SrFe2As2 (I4/mmm): theory against experiment

Debye temperature: calculated: r²SCAN 290 K | measured: 245 K (in the distorted spin-density-wave phase, from the low-temperature heat capacity, on a single crystal)
Highest zone-center phonon (calculated without LO-TO splitting): calculated: LDA 338 cm⁻¹; r2SCAN+rVV10 262 cm⁻¹; PBE+D3 299 cm⁻¹; PBE 278 cm⁻¹; r²SCAN 256 cm⁻¹; HSEsol 259 cm⁻¹; PBE+U 242 cm⁻¹; r2SCAN+D4 261 cm⁻¹; revPBE 263 cm⁻¹; r2SCAN+D3 264 cm⁻¹; PBEsol 328 cm⁻¹; vdW-DF3-opt2 295 cm⁻¹; rVV10 273 cm⁻¹; r2SCAN0 258 cm⁻¹ | measured: 264 cm⁻¹ (tetragonal ThCr2Si2 type, 300 K, polarized Raman scattering)
Plasma energy: calculated: PBEsol 2.939 eV; r²SCAN 0.98 eV | measured: 1.5 eV (single crystal, in the basal plane, low-frequency Drude component, above the spin density wave transition, approximate, optical reflectance)
Néel temperature: calculated: r²SCAN 264 K | measured: 205 K (polycrystal, simultaneous with structural transition, neutron diffraction); 200 K
Density: calculated: r2SCAN+rVV10 5.91 g/cm³; PBEsol 6.669 g/cm³; PBE 6.12 g/cm³; r²SCAN 5.8 g/cm³ | measured: 6.098 g/cm³ (ThCr2Si2 type, single crystal, 250 K, single-crystal x-ray diffraction)
Lattice constant a: calculated: r²SCAN 3.973 Å; B3LYP 4.05 Å; LDA 3.893 Å; vdW-DF3-opt2 3.896 Å; revPBE+D3 3.88 Å; HSE06 3.993 Å; vdW-DF2 4.055 Å; LAK 4.028 Å; PBE 3.944 Å; PBEsol 3.929 Å; PBE0 3.991 Å; r2SCANh 3.983 Å; rVV10 3.952 Å; AM05 3.921 Å | measured: 3.929 Å (ThCr2Si2 type, single crystal, 250 K, single-crystal x-ray diffraction); 3.92 Å (tetragonal, 300 K); 3.924 Å (diffraction)